| Formula | Symmetry | experiment | Method | Remark | Incompressibility [GPa] |
|---|---|---|---|---|---|
| Sc4BiTe3 | Cmmm, #65 | - | hybrid DFT (HSE06) | - | 69 |
| Fe2Pd7 | Fmmm | - | EAM (force field) | - | 194 |
| BaSr2V2O8 | R3m, #160 | - | PET-OMAD-S+D3(BJ) (machine-learned potential) | - | 90 |
| Nb3VN5 | Cm, #8 | - | PET-MAD-S 1.6 (machine-learned potential) | - | 224 |
| MgCuSiO4 | Imma, #74 | - | MACE-MPA-0 (machine-learned potential) | - | 149 |
| Cs2SrSn2S4 | C2/m, #12 | - | PET-OMat-S (machine-learned potential) | - | 19 |
| Ba4TeSe3 | Im-3m, #229 | - | DFT (PBEsol) | - | 42 |
| KTaO3 | Amm2, #38 | KTaO3 (cubic perovskite, Pm-3m): bulk modulus = 235 GPa (adiabatic) | DFT (PBEsol) | - | 204 |
| HgZn3Se4 | Pmn21, #31 | - | Stillinger-Weber (force field) | - | 62 |
| Ir3Cu4Al3 | P2/m | - | DFT (PBEsol) | - | 181 |
| Ba2Sr2Se3Te | I4/mmm, #139 | - | hybrid DFT (HSE06) | - | 38 |
| Mo2InGaO8 | Imm2, #44 | - | MACE-MPA-0 (machine-learned potential) | - | 188 |
| Sc2PN | P4/mmm | - | DFT (PBEsol) | - | 132 |
| W3Ir | Pm-3n | - | DFT (r2SCAN) | - | 337 |
| scheelite-type BaWO4 | I41/a, #88 | bulk modulus = 57 GPa (scheelite, powder x-ray diffraction under pressure) | DFT (PBEsol) | - | 63 |
| Zr2Rh2In | P4/mbm | - | DFT (PBEsol) | - | 156 |
| ZrIn2Al | I4/mmm, #139 | - | PET-OMat-S (machine-learned potential) | - | 84 |
| CuAgSnS2Se | P21, #4 | - | PET-OMAD-S (machine-learned potential) | - | 62 |
| Ba3In2Sn3 | Cmcm | - | hybrid DFT (HSE06) | - | 31 |
| Pd3InSn | C2/m | - | DFT (PBEsol) | - | 141 |
| Sn2Si5C6Ge | R3m, #160 | - | PET-MAD-S 1.6 (machine-learned potential) | - | 165 |
| CoPtNi5 | R3m, #160 | - | EAM (force field) | - | 179 |
| Cs2CuAs | Cmcm | - | PET-MAD-S 1.6 (machine-learned potential) | - | 17 |
| PdSi | P4/nmm, #129 | - | DFT (PBEsol) | - | 174 |
| Tl4STe | P-1, #2 | - | PET-MAD-S 1.6 (machine-learned potential) | - | 17 |
| HgGa2S2Se2 | C2, #5 | - | DFT (PBEsol) | - | 39 |
| Pb8Sn2Se6TeS3 | Pm, #6 | - | PET-OMAD-S (machine-learned potential) | - | 48 |
| InPO4 | I-4 | InPO4 (Cmcm): bulk modulus = 97 GPa (powder, synchrotron XRD in a diamond anvil cell) | MACE-MPA-0 (machine-learned potential) | - | 18 |
| Y2Co2Ga | Cmmm, #65 | - | DFT (r2SCAN) | doubtful | 79 |
| WRh3Al2 | P4/mmm, #123 | - | DFT (PBEsol) | - | 247 |
| NaSrAs | F-43m, #216 | - | SOGGA | - | 32 |
| MgCuP | P-62m | - | DFT (PBEsol) | - | 104 |